DFT results

compound	space group	system	observed	method	remark	result
TiO2(B)	C2/m	-	TiO2 (phase not stated): formation enthalpy = -3.264 eV/atom (298 K)	optB88-vdW	-	formation energy from the elements -3.5 eV per atom
orthorhombic BaPbO3	-	-0.5% uniaxial strain along [100]	-	r²SCAN	doubtful: the gap is so narrow that the bands may be inverted	electron effective mass m* 0.53 m₀
galena (PbS)	Fm-3m	-	volume = 26.15 Å³/atom (diffraction)	r²SCAN	-	volume 27 Å3/atom
In2GaSb3Se9	-	free-standing 2D crystal	-	PBEsol	-	hole effective mass (harmonic mean over directions) 0.374 m₀
rhombohedral MgS2	R-3m	started as R-3m	-	PBE	without LO-TO splitting	highest phonon wavenumber at q = 0 (without LO–TO splitting) 495 cm-1
rhombohedral LaSb5O12	R-3m	+1.5% biaxial strain in the (0001) plane	-	HSE06@PBE	-	calculated minimum direct band gap 4.607 eV
orthorhombic KAgVO3	Cmcm	-	-	r²SCAN	-	magnetization M 0.2 Bohr magnetons per atom
Ru5Cu2Al7	P4/mmm	+2.4% biaxial strain in the (001) plane, other dimensions held	-	r²SCAN	-	calculated band gap 0.0 eV
C	-	free-standing 2D crystal	-	PW91	-	E_vac − EF 4.5 eV
HfWO5	Pm	-3% biaxial strain in the (010) plane	-	PBEsol	-	elastic strain energy 35.01 meV/atom; mean biaxial stress (tension positive) -13.28 GPa
cubic perovskite NaMgF3	-	-	NaMgF3 (orthorhombic perovskite, Pnma): bulk modulus = 75.7 GPa (single crystal, 298 K, adiabatic)	r²SCAN	-	bulk elastic modulus 79 GPa
Heusler Ni2MnSn	Fm-3m	-	volume = 13.85 Å³/atom (diffraction)	PBE	-	volume 14 Å3/atom
tetragonal WGe2	I4/mmm	-0.75% uniaxial strain along [001]	-	PBEsol	-	electronic density of states near the Fermi level (within about 0.2 eV) 0.268 states/eV per atom; mean magnitude of the group velocity on the Fermi surface 4.562 10⁵ m/s; elastic strain energy 0.895 meV/atom; uniaxial stress (+ tensile, − compressive) -2.671 GPa
hexagonal MoSeTe	P-6m2	+1% biaxial strain in the (0001) plane	-	GW (G0W0 from PBE)	-	calculated band gap 0.9 eV
8H-SiC	P63mc	-0.8% uniaxial strain along [1-100]	unstrained SiC (phase not stated): electron mass = 0.6 m_e (mean value)	GFN1-xTB (tight binding)	doubtful	electron effective mass m* 0.53 m₀
monoclinic RbMg4ScAs4	P2/m	+3% biaxial strain in the (001) plane	-	PET-OMat-S (machine-learned potential)	-	volume 25 Å3/atom
rhombohedral MgSiO3	R3c	-	-	PBEsol	-	hole effective mass (harmonic mean over directions) 1.807 m₀
rhombohedral MgRhP2	R3m	-	-	PBE	-	volume 21 Å3/atom
orthorhombic ordered In0.25Ga0.75N	Amm2	-1.5% biaxial strain in the (010) plane	-	PET-OMat-S+D3(BJ) (machine-learned potential)	-	volume 12 Å3/atom
triclinic AgInSTe	P1	P1 order with 58% unlike pairs	-	PBE	-	volume 30 Å3/atom
trigonal RuZrMo4N6	P3m1	+2% uniaxial strain along [1-100]	-	PBE	-	unit-cell parameter c 16.97 angstrom; D_calc 8.713 g/cm3; mean nearest-neighbor separation 2.157 angstrom; shortest Ru–neighbor distance in the first coordination shell 2.073 angstrom; distance from ruthenium to the furthest atom in its first coordination sphere 2.268 angstrom; mean ε_trans -0.553 %
trigonal ordered W0.5Mo0.5S1.5Te0.5	P3m1	+0.8% biaxial strain in the (0001) plane	-	PBE+D3(BJ)	-	volume 19 Å3/atom
trigonal Cd2ZnS2Se	P3m1	-	-	PBE	-	Hill shear modulus 19.19 GPa; Young's modulus (Voigt–Reuss–Hill average) 51.39 GPa; elastic stiffness constant C11 80.34 GPa; elastic stiffness constant C12 37.98 GPa; elastic stiffness constant C13 36.26 GPa
tetragonal ordered Al0.5Ga0.5As	P-4m2	on the lattice of AlGaP2	-	HSE06@PBE	-	calculated minimum direct band gap 1.987 eV
wurtzite ZnS	-	started as wurtzite	ZnS (phase not stated): formation enthalpy = -205.98 kJ/mol (298.15 K)	r²SCAN	doubtful: it includes the strain energy of another functional's geometry	formation energy from the elements -1.0 eV per atom
monoclinic PbCd3Se2Te2	Cm	-	-	GLLB-SC	-	electron effective mass m* 0.26 m₀
h-BN	-	+3% biaxial strain in the (0001) plane	-	rev-vdW-DF2	-	elastic strain energy 49.74 meV/atom; mean biaxial stress (tension positive) 27.96 GPa
cubic TlCaBr3	Pm-3m	-	-	r²SCAN	doubtful	hole effective mass (harmonic mean over directions) 1.516 m₀
monoclinic ordered Sn0.25Ge0.75O2	C2/m	-	-	rigid-ion Morse (force field)	-	volume 10 Å3/atom
CdGa2As2	Cmmm	-	-	PBE	-	electronic density of states near the Fermi level (within about 0.2 eV) 0.374 states/eV per atom
rhombohedral ordered GeSe0.5Te0.5	R-3m	-	-	HSE06@PBE	-	calculated band gap 0.6 eV
tetragonal ordered SrHf0.5Zr0.5O3	P4/mmm	at 20 GPa	-	PBEsol	-	volume strain εV -9.113 %